Simulation summary

When OSiSr3 (Pnma) is measured, the volume is 25.54 Å³/atom (diffraction). PBEsol+D3(BJ) predicts that cubic antiperovskite OSiSr3 in Pm-3m, no. 221 has a volume of 24.1 Å^3/atom.

HSE gives HgMg3Se3Te in P3m1, no. 156 (-2.4% isotropic strain within the (11-20) plane) a lowest q = 0 optical phonon frequency ν_opt (minus sign if imaginary) of 23.97 cm⁻¹.

WC predicts that InSbSn in P3m1, no. 156 (lattice fixed to that of AuSnSb) (remark: doubtful) has an average band velocity magnitude at EF of 9.607 10⁵ m/s.

CAM-B3LYP predicts that LiNa2SbSe4 in I-4, no. 82 has a computed bandgap energy of 5.26 eV.

optPBE-vdW gives LaLuH4 in P4/nmm (2 + 2 superlattice) a D(E) averaged from about 0.4 eV below to about 0.4 eV above EF of 0.265 states/eV per atom.

HISS gives FeHgPt2 in P4/mmm, no. 123 a volume of 15.8 Å^3/atom.

HSE gives As3GaIn6P4 in R3m, no. 160 a computed bandgap energy of 0.78 eV.

r²SCAN gives α-Ta2C in P-3m1 a D(E) averaged from about 0.2 eV below to about 0.2 eV above EF of 0.224 states/eV per atom, an average band velocity magnitude at EF of 5.017 10⁵ m/s, a direction-averaged ωp of 3.809 eV, an ωp (basal plane) of 3.665 eV, a Drude plasma energy ħω_p along the c axis of 4.083 eV and a ρ × λ (directional average) of 22.43 10⁻¹⁶ Ω m².

r²SCAN predicts that Au2Nb2Ti in I4/mmm, no. 139 has an E_form of -0.15 eV atom⁻¹.

HSE predicts that Ag2Au2InSb in P-4m2, no. 115 has an E_form of -0.06 eV atom⁻¹.

GGA-PBEsol gives Ca2Pt3Sb in R-3m (remark: without LO-TO splitting) a highest Γ-point phonon frequency of 230 cm⁻¹.

MEAM (force field) predicts that L12 FePd3 in Pm-3m (at 5 GPa) has a volume of 13.9 Å^3/atom.

vdW-DF2 predicts that CdCu2S2SnTe2 in Fmm2, no. 42 has a frequency of the highest optical mode at Γ in the computed cell of 232.8 cm⁻¹.

HSE06+D3(BJ) gives AlGaTe3 in P21/m an E_form of -0.33 eV atom⁻¹.

rev-vdW-DF2 predicts that B2FeLa2NiRh4 in I4/mmm, no. 139 (remark: doubtful: it includes the strain energy of another functional's geometry) has an E_form of -0.51 eV atom⁻¹.

HSEsol gives HfCu2 in P6/mmm (+0.75% biaxial strain in the (0001) plane) a computed bandgap energy of 0.00 eV.